Within DFT-r2SCAN, V64PtSi31C32 (space group P-6m2) is found to have a calculated VBM–CBM gap of 0.0 eV. Within DFT-r2SCAN, CrTi7(CO3)16 (space group P-1) is found to have a calculated VBM–CBM gap of 0.6 eV. orthorhombic zinc germanium dinitride (space group Pna21) (no spin) was studied in r²SCANh, where its calculated VBM–CBM gap equals 3.1 eV. As measured, ZnGeN2 (Pna21) has a band gap of 3.2 eV (powder, diffuse reflectance at room temperature). Within r²SCAN+rVV10, RbBiSe2 (space group R-3m) is found to have a calculated VBM–CBM gap of 1.4 eV. Within r²SCAN+rVV10, RhCu2Zn5 (space group P4/mmm) is found to have a calculated VBM–CBM gap of 0.0 eV. Within DFT-HSE06, ordered AlSb0.75As0.25 (space group P-43m) is found to have a calculated VBM–CBM gap of 1.4 eV. Sr8LuMn15Sb16 (space group Cm) was studied in DFT-HSE06, where its calculated VBM–CBM gap equals 0.0 eV. Within HSE06 with spin-orbit coupling, BiGeTe3 (space group P-31m) is found to have a calculated VBM–CBM gap of 0.1 eV. Sr24NbW7O48 (space group P-1) was studied in r²SCANh, where its calculated VBM–CBM gap equals 0.8 eV. Within r²SCAN+rVV10, Sc5O7 (space group C2/m) is found to have a calculated VBM–CBM gap of 0.0 eV. Ca3TlN (space group Pm-3m) was studied in DFT-HSE06, where its calculated VBM–CBM gap equals 0.0 eV. Within DFT-HSE06, SrZn2As2 (space group P-3m1) is found to have a calculated VBM–CBM gap of 1.1 eV. Ga2SiS (space group P-4m2) was studied in DD-RSH-CAM with spin-orbit coupling, where its calculated VBM–CBM gap equals 1.1 eV. Within DFT-HSE06, Zr15IrO32 (space group P1) is found to have a calculated VBM–CBM gap of 2.0 eV. Ti5Te4 (space group I4/m) was studied in r²SCAN+rVV10, where its calculated VBM–CBM gap equals 0.0 eV. Within DFT-HSE06, CuHgAuSnTe4 (space group I-4) is found to have a calculated VBM–CBM gap of 0.0 eV.